DFT results

Q: What does MACE-MPA-0 (machine-learned potential) give for Fe2As2O7 in No. 14 (remark: doubtful: it relaxed to a cell whose proportions differ from the given one's by over 8%)?
A: The V/N is 13.0 A^3/atom.

Task: estimate the GGA-PBEsol result for V3WCN2 in No. 44 (+1.2% (010) biaxial strain).
Answer: V/N 10.0 A^3/atom

Task: estimate the GGA-PBEsol result for YFe2GeP in No. 107 (-1.2% uniaxial strain parallel to [110]).
Answer: V/N 14.3 A^3/atom

Q: What does GGA-PBEsol give for MgZnBiSbN4 in No. 7 (+2% (001) biaxial strain)?
A: The V/N is 14.9 A^3/atom.

Task: estimate the GGA-PBEsol result for ZrAl3-type Pd3In in No. 139.
Answer: V/N 15.6 A^3/atom

Q: What does HSE06 give for CdHgZn2Te4 in No. 25 (Pm chemical order, 62% hetero-pairs)?
A: The V/N is 32.1 A^3/atom.

Q: What does r²SCAN give for Ca2BiI in No. 123?
A: The V/N is 34.4 A^3/atom.

Q: What does rev-vdW-DF2 give for zirconium molybdate in No. 164?
A: The V/N is 16.2 A^3/atom.
When ZrMo2O8 (C2/c) is measured, the volume is 13.00 Å³/atom (diffraction).

Q: What does HSE06 give for Al5PtNi2 in No. 139?
A: The V/N is 13.3 A^3/atom.

Task: estimate the r²SCAN result for Pb7SnS6Se2 in No. 10 (+1.5% (100) biaxial strain).
Answer: V/N 27.6 A^3/atom

Q: What does PET-OMat-S (machine-learned potential) give for half-Heusler NiMnSb in No. 216 (+0.75% (001) biaxial strain)?
A: The V/N is 17.4 A^3/atom.
Measurements on unstrained NiMnSb (F-43m) find a volume of 17.29 Å³/atom (diffraction).

Q: What does r²SCAN give for ZnInPO in No. 26 (-1.5% uniaxial strain parallel to [100])?
A: The V/N is 17.7 A^3/atom.

Q: What does PET-OMat-S (machine-learned potential) give for Ca8Zn6AlCd in No. 65?
A: The V/N is 25.6 A^3/atom.

Q: What does MACE-MPA-0 (machine-learned potential) give for ordered Si0.5Ge0.375Sn0.125 in No. 35?
A: The V/N is 23.0 A^3/atom.

Q: What does HSE06+D3(BJ) give for C7H5Br2NO2 in No. 2?
A: The V/N is 12.3 A^3/atom.
When it is measured, the volume is 12.35 Å³/atom (293 K, diffraction).

Q: What does PET-OMat-S (machine-learned potential) give for Mn2Co3Pt2Ni in No. 119?
A: The V/N is 11.6 A^3/atom.

Task: estimate the r²SCAN result for CdZn3SeTe3 in No. 38.
Answer: V/N 28.7 A^3/atom

Q: What does vdW-DF2 give for LaV2O6 in No. 12?
A: The V/N is 16.2 A^3/atom.

Task: estimate the MS-B86bl result for Re5Si in No. 65.
Answer: V/N 14.3 A^3/atom

Q: What does BEEF-vdW give for WMoSSe2Te in P3m1?
A: The V/N is 22.6 A^3/atom.

Task: estimate the GGA-PBEsol result for Ti5Cu3Pt2 in No. 156.
Answer: V/N 14.7 A^3/atom

Task: estimate the PET-MAD-S 1.6 (machine-learned potential) result for IrSbSe in No. 14.
Answer: V/N 21.0 A^3/atom

Q: What does GGA-PBEsol give for Rh5GaAs in No. 123?
A: The V/N is 14.5 A^3/atom.

Task: estimate the r²SCAN result for Co2PtCu8 in No. 12.
Answer: V/N 11.9 A^3/atom